Simulation summary

Calculations on Na<sub>6</sub>Tl(N<sub>3</sub>)<sub>7</sub> (R-3) (gap: G0W0) with the Bethe-Salpeter equation (on r²SCAN's bands) yield a BSE binding energy of the lowest singlet exciton of 2.881 eV and an exciton singlet–triplet splitting of 1075.0 meV.

Calculations on Be2GeO4 (I-42d) with r2SCAN yield a formation energy of -2.42 eV/atom.

With r²SCAN+U with the gap of HSE06, with independent particles, we obtain for NiPdRh<sub>2</sub>O<sub>6</sub> (R3) a film extinction coefficient at 365 nm of 1.80 and a film refractive index at 365 nm of 3.19.

With HSE06, we obtain for BiMgCdAlTe<sub>2</sub> (Imm2) a calculated E<sub>g</sub> (direct) of 0.68 eV.

Calculations on GaAl<sub>4</sub>P<sub>5</sub> (Cmc2<sub>1</sub>) (temperature: 300, grain: 20) with Boltzmann equation in r²SCAN+rVV10 yield a κ<sub>l</sub>,avg (300 K, phonon BTE, r2SCAN) of 39.63 W/(m K), a 300 K lattice thermal conductivity (LTC) in the lowest-κ direction from r2SCAN Boltzmann transport calculations of 33.29 W/(m K), a ratio of maximum to minimum directional lattice thermal conductivity at room temperature from the Boltzmann transport equation with the r2SCAN functional of 1.35, a r2SCAN BTE mode-averaged phonon linewidth normalized by frequency at room temperature of 0.38 %, a fractional contribution of intermode tunnelling to κ<sub>ph</sub> at room temperature from the phonon Boltzmann equation in r2SCAN of 0.70 % and an average κ<sub>lat</sub> (r2SCAN+vdW, 300 K, grain size 20 nm) of 5.7 W/(m K).

With r2SCAN, we obtain for Ba<sub>2</sub>CaZn<sub>2</sub>As<sub>2</sub>F<sub>4</sub> (I4/mmm) a cell volume per atom of 19.2 Å3/atom.

With r²SCAN+rVV10, we obtain for K<sub>4</sub>Pt (R-3m) a crystallographic density D<sub>x</sub> of 2.36 g/cm³, an energy relative to the most stable decomposition products of 144 meV/atom, a cohesive energy (E<sub>coh</sub>) of 1.90 eV/atom and a DOS at the Fermi level of 0.38 per eV per atom.

Calculations on Ga<sub>2</sub>OF<sub>4</sub> (P-1) with r2SCAN yield a calculated band gap E<sub>g</sub> of 3.96 eV.

Calculations on AlSnF5 (P212121) with r2SCAN yield a net magnetization of 0.00 μ_B/atom.

With a photodiode's simulation (drift-diffusion, with HSE06's gap and AMSET on r²SCAN's bands), we obtain for CdZnAl<sub>4</sub>O<sub>8</sub> (F-43m) (wavelength: 213, thickness: 1000, diameter: 30, bias: 2, gap: HSE06, bands: semilocal) a bandwidth (BW) as a photodiode of 27.57 GHz, a QE (λ = 213 nm) of 100 %, a η × f<sub>3dB</sub> of 27.57 GHz and a saturation photocurrent per unit area of 3891.4 A/cm².

Calculations on KYMg<sub>2</sub>Se<sub>4</sub> (P-3m1) with r2SCAN yield a net magnetization of 0.00 μ_B/atom.

With HSE06, we obtain for ScAl<sub>7</sub>N<sub>8</sub> (Cm) a net magnetization of 0.00 μ_B/atom.

Calculations on MgZn<sub>2</sub>P<sub>2</sub> (P-3m1) with r2SCAN yield a crystallographic density D<sub>x</sub> of 4.17 g/cm³, an energy relative to the most stable decomposition products of -28 meV/atom and a cohesive energy (E<sub>coh</sub>) of 2.77 eV/atom.

With Boltzmann equation in r²SCAN, we obtain for Mg4Zr13O30 (P-1) (temperature: 300) an avg. lattice thermal conductivity (LTC) at room temperature with the r2SCAN meta-GGA of 1.5 W/(m K), a 300 K lattice thermal conductivity (LTC) in the lowest-κ direction from r2SCAN Boltzmann transport calculations of 1.32 W/(m K), a ratio of maximum to minimum directional lattice thermal conductivity at room temperature from the Boltzmann transport equation with the r2SCAN functional of 1.32, a r2SCAN BTE mode-averaged phonon linewidth normalized by frequency at room temperature of 7.25 % and a fractional contribution of intermode tunnelling to κ<sub>ph</sub> at room temperature from the phonon Boltzmann equation in r2SCAN of 68.55 %.

With r²SCAN+rVV10, we obtain for Nb<sub>2</sub>O<sub>3</sub>F<sub>3</sub> (C2/c) a cell volume per atom of 15.5 Å3/atom.

When ZrCo (Pm-3m) is measured, the shear modulus is 49.2 GPa (polycrystal, 296 K, ultrasonic) and the Young's modulus is 132 GPa (polycrystal, 296 K, ultrasonic). With r2SCAN, we obtain for B2 zirconium cobalt (Pm-3m) a shear modulus of 67 GPa and an elastic modulus of 173 GPa.

With r²SCAN's bands fitted to HSE06's (with spin-orbit coupling), we obtain for In<sub>4</sub>Se<sub>5</sub> (C2) (temperature: 600, bands: hse06, carriers: electrons, doping: 19) a HSE06+SOC band gap of the bands used of 1.01 eV.

With r²SCAN+rVV10, we obtain for La<sub>2</sub>SnS<sub>5</sub>(010) surface (Pbam) a surface energy γ of 0.63 J m⁻².

Calculations on Cr<sub>9</sub>C<sub>7</sub>N<sub>2</sub>(010) surface (Amm2) (treated as non-magnetic) with r2SCAN yield a surface energy γ of 3.65 J m⁻².

With linear response in PBEsol, we obtain for ScZrTc4 (P63mc) an electron-phonon coupling constant of 1.04.

With MPB, on r²SCAN+rVV10 with the gap of HSE06, we obtain for Cd4Te3Se (P-43m) a minimum pitch between two waveguides at 1550 nm of 1447 nm.

With r2SCAN, we obtain for In<sub>5</sub>Ga<sub>2</sub>N<sub>7</sub> (P3<sub>1</sub>) (temperature: 300) a lattice thermal conductivity along the c axis at room temperature (BTE, r2SCAN) of 39.11 W/(m K).

Calculations on Be2PoTe (R3m) with HSE06 yield a calculated E<sub>g</sub> (direct) of 3.05 eV.

With derived from AMSET without the carriers' screening of phonons (r²SCAN's bands fitted to HSE06's, with spin-orbit coupling), and from the phonons' Boltzmann equation (r²SCAN), we obtain for Th<sub>3</sub>As<sub>4</sub> (I-43d) (temperature: 300) a peak n-type ZT at 600 K with the lattice thermal conductivity scaled from 300 K of 0.52.